wurtzite ZnS; WC; computed minimum direct energy gap: 1.907 eV [experimental value: band gap 3.91 eV (2H, 2 K, gap at Gamma)]
Sr3Zr2O7 [I4/mmm], on the lattice of Sr3Ti2O7; PBEsol; m_e*: 0.45 m₀
InAgTi₂O₆ [I4̄2m, No. 121]; r2SCAN; mean atomic volume: 11 Å3/atom
AgCuCl2 [P3m1], on the lattice of AgCuBr2; GFN1-xTB (tight binding) (remark: without LO-TO splitting); highest optical phonon frequency at Γ: 206 cm⁻¹
Nb₃MoSe₈ [Pmm2, No. 25], +1.5% biaxial strain in the (010) plane; r2SCAN (remark: doubtful: the k-mesh, or the interpolation on it, may be too coarse); density of states N(E) averaged over approximately E_F ± 0.4 eV: 0.600 states/eV per atom
NiAg [P-6m2]; PBEsol (remark: doubtful); magnetic moment per atom: 0.1 Bohr magnetons per atom
rutile TiO2 [P42/mnm]; WC; computed band gap: 1.8 eV [experimental value: band gap 3.05 eV (rutile)]
BaPbZr₂O₆ [Pm, No. 6]; revTPSS (remark: doubtful: it includes the strain energy of another functional's geometry); E_f: -2.9 eV per atom
CaPbSn2O6 [P4/mmm], at 10 GPa; PBEsol; mean atomic volume: 13 Å3/atom
NiAs-type CrTe [P6₃/mmc, No. 194], +2% biaxial strain in the (0001) plane, other dimensions held; PBE (remark: not the ground state); nearest-neighbor distance averaged over all atoms: 2.866 Å; minimum distance from Cr to its nearest neighbors: 2.866 Å; first-shell Cr bond distance (max.): 3.001 Å
Ca2LaRuO6 [R-3], on the lattice of Ba2LaRuO6; PBEsol; elastic modulus C44: 46.07 GPa; largest single-site spin moment (m_max): 1.557 Bohr magnetons; Voigt-Reuss-Hill Poisson ratio ν_VRH: 0.220; polycrystalline longitudinal sound velocity: 5.496 km s⁻¹; shear sound speed (polycrystalline): 3.294 km s⁻¹; θ_D from the mean sound velocity: 436.8 K
NaH₆TeO₆F [R3, No. 146]; PBE; computed minimum direct energy gap: 3.584 eV